Computed values

Task: estimate the DFT-HSE06 result for trigonal Ti₂SnS₆ [#164].
Answer: calculated smallest direct gap 1.316 eV

Q: What does HSE06+D3 give for β-GaS [P63/mmc] (+3% uniaxial strain along [11-20], other dimensions held)?
A: The calculated smallest direct gap is 2.449 eV, the strain energy per atom is 6.820 meV/atom and the uniaxial stress σ (positive in tension) is 3.208 GPa.
In experiments on unstrained GaS (hexagonal layered, P63/mmc), the smallest direct gap is 3.1 eV.

Task: estimate the HISS result for tetragonal ZnSnSb₂ [#122] (+0.75% (110) biaxial strain).
Answer: calculated smallest direct gap 0.778 eV, strain energy per atom 1.197 meV/atom and ⟨σ_∥⟩ (tension positive) 0.821 GPa
As measured, unstrained ZnSnSb2 (I-42d) has a band gap of 0.4 eV.

Task: estimate the DFT (LDA) result for BeZnGe2N4 [I-4] (at 3 GPa).
Answer: calculated smallest direct gap 2.625 eV

Q: What does MGGAC give for monoclinic CdSnSiO₅ [#15] (P = 8 GPa)?
A: The calculated smallest direct gap is 3.888 eV.

Task: estimate the DFT-HSE06 result for CsKH2 [R3m].
Answer: calculated smallest direct gap 3.692 eV

Task: estimate the AM05 result for chalcopyrite AgGaS₂ [#122].
Answer: calculated smallest direct gap 1.266 eV
As measured, it has a band gap of 2.7 eV.

Q: What does HSEsol give for Cd2MgZn3Se6 [P1] (on the lattice of Cd2MgZn3S6)?
A: The calculated smallest direct gap is 2.581 eV.

Task: estimate the CAM-B3LYP result for trigonal Mg₂TiO₄ [#164].
Answer: calculated smallest direct gap 9.374 eV

Q: What does DFT-HSE06 give for rhombohedral RhAl₃S₆ [#148] (+1.6% strain applied along the [0001] axis)?
A: The calculated smallest direct gap is 2.155 eV.

Q: What does MN15 give for rhombohedral KRhSe₂ [#166]?
A: The calculated smallest direct gap is 3.394 eV.

Q: What does PBE0 give for orthorhombic CdZnSSe [#25] ((001)-plane biaxial strain: +2.4%, cell clamped out of plane)?
A: The calculated smallest direct gap is 2.538 eV.
In the lab, Cd0.5Zn0.5S0.5Se0.5 (wurtzite, P63mc) shows a band gap of 2.45 eV (film, 300 K, optical transmission).